At the r2SCAN level, KAsHf2O6 (Amm2, No. 38) (under an applied pressure of 6 GPa) shows a lattice constant a of 8.057 Å, a lattice constant b of 5.635 Å, a lattice constant c of 5.839 Å, a density of 7.103 g/cm³ and a mean distance to the nearest neighbour of 2.028 Å.
According to PBEsol, MoAu4 (C2/m) (-1% biaxial strain in the (010) plane) has a net moment of 0.00 μB/atom.
At the HSE06 level, BeCdSnO4 (I-4) shows a calculated band gap of 3.26 eV.
At the PBEsol level, disodium hexafluorotitanate (P-31m, No. 162) (in the unit cell of Na2ZrF6) shows an elastic constant C33 of 59.85 GPa, an elastic constant C44 of 19.93 GPa, a Poisson's ratio (Hill average) of 0.230, a longitudinal speed of sound in a polycrystal of 4.398 km/s, a transverse speed of sound in a polycrystal of 2.605 km/s and an elastic Debye temperature of 356.2 K.
At the r2SCAN+D3(BJ) level, TiSnPtSe6 (P3m1, No. 156) ([1-100] axis strained uniaxially by -1%) shows a lattice constant a of 3.680 Å, a lattice constant c of 17.68 Å, a density of 6.651 g/cm³, a mean distance to the nearest neighbour of 2.582 Å, a shortest distance from Ti to its first shell of neighbours of 2.573 Å and a longest distance from Ti to its first shell of neighbours of 2.588 Å.
At the r2SCAN+D3(BJ) level, LuVBiO (Pmma, No. 51) shows a largest spin moment on one atom of 2.162 μB.
At the r2SCAN level, Pb5S2SeTe2 (I4mm) (at 0.5 GPa) shows a change in volume of -1.315 %.
At the OFR2 level, K2FeSe2O6 (R-3m, No. 166) shows a calculated band gap of 0.68 eV.
According to r2SCAN+rVV10, Ge6PbTe8 (R-3) has a volume of 30.7 Å³/atom.
At the r2SCAN level, MgSc2Fe (P4/mmm) (+1% biaxial strain in the (001) plane) shows a density of states within about 0.2 eV of the Fermi level of 0.339 states/eV per atom, an energy relative to the unstrained cell of 1.880 meV/atom and a mean in-plane stress, positive in tension of 1.452 GPa.
At the GW (G0W0@r2SCAN) level, CdGa2S2Se2 (P1) (on the lattice of MnGa2S2Se2) shows a calculated band gap of 3.14 eV. When unstrained CdGa2S2Se2 (phase not stated) is measured, the band gap is 2.67 eV (300 K, direct, absorption).
According to r2SCAN, CsAlSe2 (Immm, No. 71) (under an applied pressure of 8 GPa) has a volume of 26.3 Å³/atom.
According to HSE06, RbKH2I4 (I422, No. 97) (I422 atomic arrangement with 33% mixed pairs) has a volume of 37.8 Å³/atom.
According to AM05, Pb3Zn3Se4Te2 (P3m1, No. 156) has an energy of formation of -0.35 eV/atom.
According to HSE06, lanthanum lutetium oxide (P3m1, No. 156) has a calculated smallest direct gap of 5.948 eV. As measured, LaLuO3 (perovskite, Pnma) has an optical gap of 5.6 eV.
According to PBEsol, In5GaAlSb7 (R3m) has a density of states within about 0.4 eV of the Fermi level of 0.540 states/eV per atom.
According to r2SCAN, silver indium ditelluride (I-42d, No. 122) has a bulk modulus of 42 GPa. In the lab, AgInTe2 (I-42d) shows a bulk modulus of 34.01 GPa (powder).
According to r2SCAN, In3AlP2Sb2 (Amm2) has a mean electron mass of 0.06 m_e.
At the HSE06 level, CaMn2O5 (Pmmn) (+1% uniaxial strain along [001]) shows a net moment of 0.00 μB/atom.
At the SevenNet-l3i5 (machine-learned potential) level, LaNi2In (R-3m, No. 166) (remark: without LO-TO splitting) shows a top optical phonon of 200 cm-1.
According to HSE06, SrAg2Te2 (P-3m1, No. 164) (remark: doubtful: the cell is unstable against strain in DFT) has a bulk modulus of 41 GPa.
According to BEEF-vdW, In4BAs3Sb2 (R3m, No. 160) ((11-20) biaxial strain, ε∥ = +1.5%, ε⊥ = 0) has an energy relative to the unstrained cell of 4.289 meV/atom and a mean in-plane stress, positive in tension of 1.559 GPa.
At the HSE06+D3 level, skippenite (Bi2Se2Te) ((11-20) plane strained biaxially by +1.5%) shows a lattice constant c of 30.51 Å, a density of 7.382 g/cm³, a mean distance to the nearest neighbour of 2.928 Å, a shortest distance from Bi to its first shell of neighbours of 2.852 Å, a longest distance from Bi to its first shell of neighbours of 3.235 Å and a strain normal to the (11-20) plane of -0.670 %. As measured, unstrained Bi2Se2Te (tetradymite structure, R-3m) has a density of 7.94 g/cm³ (from X-ray cell). As measured, unstrained Bi2Se2Te (tetradymite type, R-3m) has a = 4.218, c = 29.24 Å.
According to SevenNet-l3i5 (machine-learned potential), GeSiO4 (F-43m, No. 216) has a volume of 19.1 Å³/atom.